Calculated properties

With r²SCAN, we obtain for BeNi<sub>2</sub>Si (Fm-3m, #225) an average volume per atom of 10 A^3/atom.

With r²SCAN+rVV10, we obtain for sudovikovite (PtSe<sub>2</sub>) an average volume per atom of 21 A^3/atom. In the lab, PtSe2 (P-3m1) shows a volume of 20.18 Å³/atom (diffraction).

Calculations on LuRh3C (Pm-3m) with r²SCAN yield an average volume per atom of 14 A^3/atom.

Calculations on MnMo17N36 (Cm) with r²SCAN yield an average volume per atom of 9 A^3/atom.